Simulation summary

Crystal  Space group  System  measured  Theory  Remark  Result
NaPoSe2  I4_1/amd, tetragonal  neutral Se antisite on the Na site, supercell size: 32 atoms  -  HSE06  doubtful  near-Fermi-level density of states (DOS, window half-width ≈ 0.4 eV) 0.186 states/eV per atom
La2ScZn  P4mm  -  -  r²SCAN  -  lattice parameter a 3.569 Å; unit-cell edge length c 8.803 Å
InPtRhHf  I-4m2, tetragonal  (100)-oriented surface, 4.2 Å thick  -  HSE06  -  near-Fermi-level density of states (DOS, window half-width ≈ 0.2 eV) 0.308 states/eV per atom
Ti2Hf2MoC5  R-3m  Sc substituting for Hf, 1 in 8  -  r²SCAN  -  energy of substitution 0.41 eV
Cu3AsS4  P-43m  Mo substituting for As, 1 in 4  -  PBEsol  -  near-Fermi-level density of states (DOS, window half-width ≈ 0.4 eV) 0.332 states/eV per atom
BaN3Cl  P21/m  (010) surface, 8.9 Å film  -  r²SCAN  -  VBM depth below vacuum 5.85 eV
chalcopyrite CuGaTe2  I-42d  Ag substituting for Cu, 25% Ag  undoped CuGaTe2 (chalcopyrite, I-42d): band gap 1.23 eV  GW (G0W0@PBE)  -  calculated largest energy gap near the Fermi level 0.941 eV; calculated occupied-unoccupied gap 0.941 eV
Ti2VSi3  Amm2  -  -  PET-MAD-S 1.6 (machine-learned potential)  -  formation energy per atom -0.53 eV per atom
YGe2TaO8  I-4m2, tetragonal  neutral vacant Ge site (site 2 of 2), supercell size: 36 atoms  -  r²SCAN  -  average outward relaxation of the first-neighbor shell around the defect 0.070 Å; largest displacement magnitude among host-lattice atoms 0.322 Å
InSb2O4Br  P4/mmm  I substituting for Br, 1 in 4  -  r²SCAN  -  lattice parameter a 3.743 Å; unit-cell edge length c 9.215 Å; mean dopant-site bond length (CN = 20) 3.633 Å; volume change per atom 1.864 %
ordered MoS0.5Te1.5  P3m1, trigonal  neutral O interstitial, supercell size: 36 atoms  -  HSE06  -  calculated occupied-unoccupied gap 0.000 eV
CsClF6  R-3m  (11-20) surface, 5.7 Å film  -  PET-MAD-S 1.6 (machine-learned potential)  -  surface energy per unit area 0.13 J/m^2
Zn3ZrY2  P-3m1, trigonal  (10-10)-oriented surface, 16.8 Å thick  -  AM05  -  workfunction 2.26 eV
hcp Ag  P6_3/mmc, hexagonal  substitutional Mn dopant, substitution level 1/36  -  HSE06  -  near-Fermi-level density of states (DOS, window half-width ≈ 0.4 eV) 0.228 states/eV per atom; spin polarisation near the Fermi level -0.94 %; largest atomic spin magnetic moment 4.653 Bohr magnetons
orthorhombic CrGdO3  -  -  -  r²SCAN  not the ground state  largest atomic spin magnetic moment 6.930 Bohr magnetons
GaInS3  P6_1, hexagonal  -  band gap 2.73 eV (imaging spectroscopic ellipsometry)  LDA  -  calculated largest energy gap near the Fermi level 1.933 eV; calculated occupied-unoccupied gap 1.933 eV
Ge3SeTe2  P3m1  -  -  PBEsol  -  lowest zone-centre optic mode frequency (negative when imaginary) 64.83 cm⁻¹
Ga3Al2P2As3  C2  Ge substituting for Ga (next to 2 As and 2 P), 8.33% Ge  -  r²SCAN  -  lattice parameter a 12.54 Å; b-axis lattice constant 5.595 Å; unit-cell edge length c 8.840 Å; mean dopant-site bond length (CN = 4) 2.471 Å; volume change per atom 0.547 %
AgKCO3  Ibca, orthorhombic  -  -  LDA  doubtful: it includes the strain energy of another functional's geometry  formation energy per atom -1.47 eV per atom
BiInNa2I6  R3, rhombohedral  Hf dopant on a Bi site, substitution level 1/4  -  r²SCAN+D3(BJ)  -  total magnetization of the cell 1 Bohr magnetons; largest atomic spin magnetic moment 0.575 Bohr magnetons
Al2O3  Pm, monoclinic  Cd dopant on an Al site (site 6 of 6), substitution level 1/12  -  TASK  -  total magnetization of the cell 0.998 Bohr magnetons; largest atomic spin magnetic moment 0.277 Bohr magnetons
AlPd2  Pnma, orthorhombic  (001)-oriented surface, 7.8 Å thick  -  HSE06  -  near-Fermi-level density of states (DOS, window half-width ≈ 0.2 eV) 0.261 states/eV per atom
VZr2Se6  -  neutral vanadium antisite on the Zr site in a sheet, supercell size: 36 atoms  -  HISS  doubtful: this k-mesh is coarse for a metal  workfunction 6.64 eV
AuCo2Zr2  P4/mbm, tetragonal  -  -  SG4  -  near-Fermi-level density of states (DOS, window half-width ≈ 0.4 eV) 0.957 states/eV per atom